According to optB88-vdW, cesium silver bismuth bromide double perovskite has a νH of 0.328, a longitudinal wave velocity of the polycrystalline aggregate of 2.827 km s⁻¹, an isotropic aggregate VS of 1.429 km s⁻¹ and a Debye temperature (elastic) of 143.1 K.
At the PBEsol level, ordered Ba₀.₅Ca₀.₅SnO₃ (space group #225) (on the lattice of BaCaTi2O6) shows a νH of 0.294, a longitudinal wave velocity of the polycrystalline aggregate of 7.876 km s⁻¹, an isotropic aggregate VS of 4.256 km s⁻¹ and a Debye temperature (elastic) of 617.0 K.
At the r2SCAN+SOC level, rocksalt tin monosulfide (space group #225) shows a νH of 0.261, a longitudinal wave velocity of the polycrystalline aggregate of 4.497 km s⁻¹, an isotropic aggregate VS of 2.556 km s⁻¹ and a Debye temperature (elastic) of 291.5 K. Experiment gives SnS (Pnma) a Poisson's ratio of 0.251 (polycrystal, 97% dense, ultrasonic longitudinal and transverse speeds), a longitudinal speed of sound of 3715 m/s (ultrasonic pulse echo) and a transverse speed of sound of 1701 m/s (ultrasonic pulse echo). Experiment gives SnS (orthorhombic, Pnma) a Debye temperature of 270 K (80 K).
At the LDA level, Li2InMg (space group Fm-3m) (at 2 GPa) shows a νH of 0.220, a longitudinal wave velocity of the polycrystalline aggregate of 4.866 km s⁻¹, an isotropic aggregate VS of 2.917 km s⁻¹ and a Debye temperature (elastic) of 376.2 K.
At the r2SCAN level, NbN (space group Fm-3m) shows a νH of 0.340, a longitudinal wave velocity of the polycrystalline aggregate of 7.671 km s⁻¹, an isotropic aggregate VS of 3.776 km s⁻¹ and a Debye temperature (elastic) of 567.4 K. In the lab, it shows a Poisson's ratio of 0.26 (sound velocity) and a Debye temperature of 363 K (calorimetric, heat capacity). In the lab, NbN (hexagonal epsilon-NbN, P63/mmc) shows a longitudinal speed of sound of 8.77 km/s (ceramic, 300 K, ultrasonic interferometry) and a transverse speed of sound of 4.91 km/s (ceramic, 300 K, ultrasonic interferometry).
According to r2SCAN, zincblende aluminum phosphide has a νH of 0.260, an estimated Vickers hardness (empirical correlation) of 7.854 GPa, a longitudinal wave velocity of the polycrystalline aggregate of 8.260 km s⁻¹, an isotropic aggregate VS of 4.706 km s⁻¹ and a Debye temperature (elastic) of 569.1 K. Experiment gives AlP (F-43m) a Vickers hardness of 9.4 GPa (zincblende) and a Debye temperature of 687 K (300 K).
According to PBE, W₂IrCu (space group #25) has a νH of 0.329, a longitudinal wave velocity of the polycrystalline aggregate of 4.930 km s⁻¹, an isotropic aggregate VS of 2.491 km s⁻¹ and a Debye temperature (elastic) of 339.6 K.
At the PBEsol level, rocksalt lead sulfide shows a νH of 0.267, a longitudinal wave velocity of the polycrystalline aggregate of 3.671 km s⁻¹, an isotropic aggregate VS of 2.070 km s⁻¹ and a Debye temperature (elastic) of 232.5 K. In the lab, PbS (Fm-3m) shows a Poisson's ratio of 0.276 (isotropic average of measured elastic constants), a longitudinal speed of sound of 3.77 km/s (galena, mean value for mineral), a transverse speed of sound of 1900 m/s, or 1.9 km/s (300 K, ultrasonic pulse-echo) and a Debye temperature of 229 K (rock salt, 300 K).
According to PBEsol, BaSrHf2O6 (space group Fm-3m) has a νH of 0.246, a longitudinal wave velocity of the polycrystalline aggregate of 6.307 km s⁻¹, an isotropic aggregate VS of 3.659 km s⁻¹ and a Debye temperature (elastic) of 501.6 K.
At the PBE level, Mn₃RhN (space group #221) shows a νH of 0.261, a longitudinal wave velocity of the polycrystalline aggregate of 7.611 km s⁻¹, an isotropic aggregate VS of 4.326 km s⁻¹ and a Debye temperature (elastic) of 652.9 K.
At the PBEsol level, rocksalt vanadium nitride shows a νH of 0.280, a longitudinal wave velocity of the polycrystalline aggregate of 9.555 km s⁻¹, an isotropic aggregate VS of 5.280 km s⁻¹ and a Debye temperature (elastic) of 859.4 K. Measurements on VN (Fm-3m) find a Debye temperature of 527 K (NaCl type, 298 K, diffraction, X-ray Debye-Waller factors). Measurements on VN (Fm-3m) find a Poisson's ratio of 0.256 (film, VRH average of measured elastic constants).
According to PBEsol, cubic diamond (carbon) has a νH of 0.077, an estimated Vickers hardness (empirical correlation) of 77.50 GPa, a longitudinal wave velocity of the polycrystalline aggregate of 17.85 km s⁻¹, an isotropic aggregate VS of 12.09 km s⁻¹ and a Debye temperature (elastic) of 2201 K. In experiments on C (Fd-3m), the Poisson's ratio is 0.07 (diamond, indenter), the Vickers hardness is 7000 kgf/mm² (diamond), the longitudinal speed of sound is 17.5 km/s (diamond), the transverse speed of sound is 12300 m/s (diamond) and the Debye temperature is 1840 K (diamond, measured at about half the Debye temperature).
According to RPBE, Li₆CdCl₈ (space group #225) has a νH of 0.238, a longitudinal wave velocity of the polycrystalline aggregate of 4.007 km s⁻¹, an isotropic aggregate VS of 2.351 km s⁻¹ and a Debye temperature (elastic) of 282.8 K.
At the PBE level, rocksalt lanthanum bismuthide (on the lattice of LaSb) shows a νH of 0.289, a longitudinal wave velocity of the polycrystalline aggregate of 3.434 km s⁻¹, an isotropic aggregate VS of 1.869 km s⁻¹ and a Debye temperature (elastic) of 189.7 K. Experiment gives unstrained LaBi (NaCl type, Fm-3m) a Debye temperature of 179 K (calorimetric, extrapolated to 0 K).
At the LDA level, cubic perovskite strontium zirconate shows a νH of 0.261, a longitudinal wave velocity of the polycrystalline aggregate of 7.486 km s⁻¹, an isotropic aggregate VS of 4.260 km s⁻¹ and a Debye temperature (elastic) of 590.3 K. Experiment gives SrZrO3 (Pnma) a Poisson's ratio of 0.25.
At the r2SCAN+rVV10 level, cubic titanium carbide shows a νH of 0.206, a longitudinal wave velocity of the polycrystalline aggregate of 10.37 km s⁻¹, an isotropic aggregate VS of 6.305 km s⁻¹ and a Debye temperature (elastic) of 959.0 K. Experiment gives it a Poisson's ratio of 0.191, a longitudinal speed of sound of 10.12 km/s (ceramic, ultrasonic pulse-echo), a transverse speed of sound of 6.1 km/s (ceramic, 96% dense, pulse-echo ultrasonic) and a Debye temperature of 935 K (300 K).